Sc3GaC (space group No. 221); PBE; a-axis lattice constant: 4.483 Å; vs observed: a = 4.47 Å (powder)
MoWIr2O8 (space group No. 2); PBE; magnetic moment per atom: 0.14 μB/atom
L12 PtFe3 (space group Pm-3m), (111) surface, 6.5 Å film; MEAM (force field); surface energy per unit area: 2.32 J/m2
Ni3Tl2S2 (space group No. 166), Cl_S center, 25% Cl; PBEsol; a-axis lattice constant: 5.451 Å; average distance from the dopant site to its 3 nearest neighbors: 2.230 Å; relative change in volume per atom: 1.806 %
pyrite copper disulfide, Se_S center, 6.25% Se; PBEsol; density of electronic states g(E) within roughly 0.4 eV on either side of the Fermi level: 0.497 states/eV per atom
GeBi2Te4 (space group No. 160); rVV10; formation energy per atom: -0.18 eV per atom; vs observed: GeBi2Te4 (R-3m): formation enthalpy -149.8 kJ/mol, or -0.2218 eV/atom (298 K, EMF)
SnSi2Ge3 (space group Imm2); PBE; cell volume per atom: 24.5 Å3/atom
MnP-type palladium monosilicide (space group No. 62), (001) slab, 12.2 Å film; PBEsol; surface energy per unit area: 1.81 J/m2
Na9Sb2P (space group No. 12), Ge_Sb center, 1 in 4; PBE (remark: doubtful: the moment doesn't fit the electron count, so bands are partly filled on this k-mesh); net magnetic moment of the simulation cell (spin only): 0.782 Bohr magnetons; maximum local spin moment: 0.520 Bohr magnetons
Ca2NBr (calcium nitride bromide) (space group No. 166), under +2.25% of biaxial strain in the (0001) plane (on the ordered crystal's own axes); HSE06@PBE; calculated largest gap near EF: 3.744 eV; calculated HOMO-LUMO gap: 3.744 eV
ordered Sc0.5Ga0.5N (space group No. 156), (11-20) slab, 8.4 Å film; PBEsol; electron affinity (EA): 2.54 eV
Nb4WCN4 (space group No. 156), S_N center (site 2 of 4), 1 in 16; PBEsol; a-axis lattice constant: 2.955 Å; cell length c: 14.36 Å; average distance from the dopant site to its 6 nearest neighbors: 2.326 Å; relative change in volume per atom: 2.161 %
ordered Ge0.25Si0.75 (space group No. 63), (110) slab, 6.3 Å film, hydrogen-capped; HSE06@PBE; electron affinity (EA): 3.13 eV
SnSSe (space group C2/m), sheet, 1 layer; PBE+D3(BJ); calculated electronic band gap: 0.84 eV; vs observed: SnSSe (alloy, P-3m1): band gap 1.59 eV (nanostructure, diffuse reflectance)
WMo2Te6 (space group No. 156), Fe_Mo center (site 2 of 2), 1 in 8; rev-vdW-DF2; a-axis lattice constant: 3.545 Å; cell length c: 21.08 Å; average distance from the dopant site to its 6 nearest neighbors: 2.655 Å; relative change in volume per atom: -0.252 %
Fe4Co3Pd (space group No. 229); optB86b-vdW (remark: doubtful); density of electronic states g(E) within roughly 0.4 eV on either side of the Fermi level: 0.995 states/eV per atom; spin polarization near the Fermi level: -67.24 %
alpha-quartz silica, (0001) slab, 5.5 Å film; HSE06@PBE; E_vac − E_VBM: 9.67 eV; vs observed: SiO2 (amorphous): ionisation energy 9.4 eV
Cd3SSe2 (space group No. 71), (001) slab, 11.8 Å film; HSE06; calculated smallest direct gap: 0.551 eV
PtNi5 (space group C2/m), (100) surface, 12.2 Å film; SevenNet-l3i5 (machine-learned potential); surface energy per unit area: 2.21 J/m2
Rb2TeBr5Cl (space group No. 107); MACE-MPA-0 (machine-learned potential); cell volume per atom: 37.6 Å3/atom
Hf2SnS3Se3 (space group Cm); PET-OMat-S+D3(BJ) (machine-learned potential) (remark: without LO-TO splitting); highest-frequency Γ mode without LO–TO splitting: 308 1/cm
SrCu2N2 (space group P2/m), (110) surface, 10.0 Å film; PBE; density of electronic states g(E) within roughly 0.2 eV on either side of the Fermi level: 0.716 states/eV per atom
C40 niobium disilicide; r2SCAN; a-axis lattice constant: 4.794 Å; cell length c: 6.574 Å; density: 5.677 g/cm3; mean distance to the closest neighbouring atom: 2.574 Å; separation of the closest pair of atoms: 2.556 Å; vs observed: a = 4.797, c = 6.592 Å (CrSi2 type), density 5.7 g/cm³ (X-ray)
ordered TaAs0.5P0.5 (space group No. 44), (100) slab, 5.0 Å film; PBEsol; surface energy per unit area: 2.74 J/m2
β-silicon nitride, V_Si (q = 0) center, 28-atom cell, Si-rich; r2SCAN (remark: doubtful: it includes the strain energy of another functional's geometry); E_form: 12.06 eV
TeSe (space group P3221); PBE+D3(BJ); a-axis lattice constant: 4.169 Å; cell length c: 11.13 Å
Sn3SeTe2 (space group No. 164), (10-10) slab, 7.6 Å film; LDA; electron affinity (EA): 4.65 eV
KYCdN2 (space group No. 115); r2SCAN; bulk modulus K: 44 GPa
2H-WTe2 (space group P63/mmc), sheet, 3 layers; LDA (remark: doubtful); average electron effective mass: 0.31 mₑ
In5NP2As2 (space group No. 160); PBE; a-axis lattice constant: 4.157 Å; cell length c: 51.09 Å; density: 5.210 g/cm3; mean distance to the closest neighbouring atom: 2.486 Å; separation of the closest pair of atoms: 2.185 Å
Cu3Al5 (space group Pmm2), neutral Al-on-Cu antisite (site 1 of 2), 32-atom cell; PBE; density of electronic states g(E) within roughly 0.4 eV on either side of the Fermi level: 0.339 states/eV per atom
GeSb2Se2Te2, V_Ge (q = 0) center in a sheet, 28-atom cell; LDA (remark: doubtful); electron affinity (EA): 5.24 eV